According to DFT-PBEsol, WAu₅Pd₂ (Fmmm) has a formation energy per atom of 0.12 eV atom⁻¹.

At the DFT (LDA) level, AuZnGa2 (Cmcm) (remark: doubtful: it includes the strain energy of another functional's geometry) shows a formation energy per atom of -0.12 eV atom⁻¹.

According to PBEsol+SOC, W₃Pd₂ (I4/mmm) has a mean density of states in a window of roughly ±0.2 eV centred on EF of 0.766 states/eV per atom.

According to DFT-r2SCAN, Fe4Ni3Mn (Pmmm) has a net spin moment of 2.14 μB per atom.

According to HSE06+D3(BJ), Sn3Zr2SSe9 (P3m1) has a calculated band gap of 0.93 eV.

According to DFT-PBEsol, RbAgC₂ (P4/mmm) has a formation energy per atom of 0.44 eV atom⁻¹.

At the DFT-HSE06 level, LaCu₃O₄ (Pm-3n) (at 8 GPa) shows a calculated band gap of 0.00 eV.

At the vdW-DF3-opt1 level, AuCuZn2 (Pmmn) shows a volume of 14.0 Å3/atom. In experiments on AuCuZn2 (Fm-3m), the volume is 14.38 Å³/atom (diffraction).

At the PBEsol+D3(BJ) level, InB7P6As2 (P3m1) (+1.6% biaxial strain in the (0001) plane) shows a mean density of states in a window of roughly ±0.4 eV centred on EF of 0.120 states/eV per atom.

According to DFT (LDA), Ba2SrMoO6 (Fm-3m) (remark: without LO-TO splitting) has a highest optical phonon frequency at Γ of 842 cm-1.

At the HSE06@PBE level, InAlAs₂ (P3m1) (on the lattice of InAlP2) shows a calculated Eg (direct) of 1.689 eV.

According to DFT-r2SCAN, lithium nickel dioxide (C2/c) has a calculated band gap of 0.18 eV. As measured, LiNiO2 (R-3m) has a band gap of 0.4 eV (powder).

At the PET-OMat-S (machine-learned potential) level, MgCo₂O₃ (C2/m) (remark: without LO-TO splitting) shows a highest optical phonon frequency at Γ of 521 cm-1.

At the r2SCAN+D3(BJ) level, Si2S3Se (Fmm2) (at 12 GPa) shows a lattice parameter a of 5.798 Å, a cell length b of 9.191 Å, a length of lattice vector c of 6.935 Å, a theoretical density of 4.157 g/cc, a mean nearest-neighbor separation of 2.288 Å and a Si-site bond length averaged over the 10 nearest neighbours of 2.646 Å.

At the HSE06@PBE level, 2H-LiTaS2 (P63/mmc) (-1.5% uniaxial strain along [1-100]) shows a calculated Eg (direct) of 2.066 eV.

According to rev-vdW-DF2, nickel(IV) oxide (I4₁/amd) has a mean density of states in a window of roughly ±0.2 eV centred on EF of 0.640 states/eV per atom and a ΔE (vs. P-3m1 phase) of 194.1 meV/atom.

At the DFT-r2SCAN level, LaIrSi₂ (Cmcm) shows a theoretical density of 8.252 g/cc, a mean nearest-neighbor separation of 2.594 Å, a lattice parameter a of 4.345 Å, a cell length b of 16.95 Å, a length of lattice vector c of 4.232 Å and a mean first-shell distance ⟨R⟩ for the Si site of 2.459 Å.

According to HISS, LiNbIrAl (F-43m) has a calculated band gap of 0.93 eV.

According to DFT-HSE06, Sn₂SeTe (Pmn2₁) has a calculated band gap of 0.79 eV.

At the BEEF-vdW level, TiPd₂Ag₄ (C2/m) shows a mean density of states in a window of roughly ±0.2 eV centred on EF of 0.498 states/eV per atom.

At the MS-PBEl level, Hf₂Sn₃Te₁₀ (C2/m) shows a mean density of states in a window of roughly ±0.4 eV centred on EF of 0.442 states/eV per atom.

At the DFT-r2SCAN level, Bi₂TeO₆ (Cmce) (-3% biaxial strain in the (100) plane) shows an average in-plane stress (σxx + σyy)/2 (tensile > 0) of -7.788 GPa.

According to DFT (LDA), VTiPtSe6 (P3m1) (remark: doubtful: it includes the strain energy of another functional's geometry) has a formation energy per atom of -0.69 eV atom⁻¹.

According to DFT-r2SCAN, CoPd3Ni4 (I4/mmm) has a longitudinal wave speed cL in a polycrystal of 5.418 km/s, a speed of sound (shear waves, polycrystal) of 2.759 km/s and a Debye temperature (elastic) of 397.7 K.

According to rev-vdW-DF2, W2Sn3Se10 (C2/m) has a mean density of states in a window of roughly ±0.4 eV centred on EF of 0.463 states/eV per atom.

At the DFT-PBEsol level, Fe₂Rh₃Pt₂Ni (Pmm2) shows a formation energy per atom of -0.03 eV atom⁻¹.

At the vdW-DF3-opt1 level, Zr₂TiS₆ (P-31c) shows a calculated band gap of 0.48 eV.

According to rigid-ion Morse (force field), Mg6SnO8 (Fm-3m) has a bulk modulus B of 133 GPa.

At the MACE-MPA-0 (machine-learned potential) level, HfPdRuGa (F-43m) shows a formation energy per atom of -0.65 eV atom⁻¹.

According to DFT-PBEsol, InAl₅As₃Bi₃ (P3m1) has a bulk modulus B of 52 GPa.

According to HSEsol, LiCdBN2 (I-4m2) has a min. optical phonon freq. at Γ (imag. as negative) of 160.4 cm-1.

According to DFT-HSE06, Cd₃Pb₃S₂Se₄ (P3m1) has a calculated Eg (direct) of 2.106 eV and a hole effective mass mh* harmonically averaged over directions of 1.027 m_e.